First-principles data

We ran DFT-r2SCAN on CuV₂O₆ (P1̄, #2) (ε_[001] = -2%, uniaxial) and found that its largest local magnetic moment (spin contribution) is 0.659 Bohr magnetons, its strain energy is 1.068 meV per atom and its longitudinal stress in uniaxial tension (+) or compression (−) is -1.430 GPa. In experiments on unstrained CuV2O6 (triclinic, P-1), the ordered moment is 0.72 μB (for Cu, 0 K, powder neutron diffraction with NMR extrapolation).
We ran PBE0 on KNaMnCl₆ (C2, #5) (up-up-down spin configuration) and found that its largest local magnetic moment (spin contribution) is 3.068 Bohr magnetons and its energy difference ΔE with respect to the FM-initialised solution is 0.179 meV per Mn atom.
We ran HSEsol on CsIrF₆ (R3̄m, #166) (ε_[0001] = -0.75%, uniaxial) and found that its largest local magnetic moment (spin contribution) is 1.383 Bohr magnetons.
We ran rev-vdW-DF2+SOC on HfVBr6 (P-31m) (spins parallel) and found that its largest local magnetic moment (spin contribution) is 2.449 Bohr magnetons and its maximum magnitude of the site-projected orbital moment is 0.016 Bohr magnetons.